First-principles data

Calculations on Cs2Cu2Cl2IBr [Amm2] (+3% uniaxial strain along [001]) with PET-MAD-S 1.6 (machine-learned potential) (remark: without LO-TO splitting) yield a top zone-centre optical mode of 244 cm⁻¹.

Calculations on Sr2CuO3 [Immm] with hybrid DFT (HSE06) (remark: without LO-TO splitting) yield a top zone-centre optical mode of 518 cm⁻¹.

Calculations on Ti2N2O [C2/m] with hybrid DFT (HSE06) (remark: without LO-TO splitting) yield a top zone-centre optical mode of 716 cm⁻¹.

Calculations on Ga2SeS [P3m1] ([1-100] axis strained uniaxially by +1.5%) with HSE06+D3(BJ) (remark: without LO-TO splitting) yield a top zone-centre optical mode of 350 cm⁻¹. In the lab, unstrained GaSe0.5S0.5 (alloy, layered hexagonal, P63/mmc) shows a highest zone-centre phonon of 340 cm⁻¹ (Raman spectroscopy).

With DFT (PBEsol), we obtain for B2 MnNi [Pm-3m] ([001] axis strained uniaxially by +3%) (remark: without LO-TO splitting) a top zone-centre optical mode of 263 cm⁻¹.

Calculations on Co7Rh [Fm-3m] with PET-OMat-S (machine-learned potential) (remark: without LO-TO splitting) yield a top zone-centre optical mode of 265 cm⁻¹.

With PET-OMAD-S (machine-learned potential), we obtain for baria [P6_3/mmc] (remark: without LO-TO splitting) a top zone-centre optical mode of 264 cm⁻¹. In the lab, BaO (Fm-3m) shows a highest zone-centre phonon of 146 cm⁻¹ (infrared TO mode).

Calculations on Ga3NSb2 [I-4m2] with HSEsol (remark: without LO-TO splitting) yield a top zone-centre optical mode of 390 cm⁻¹.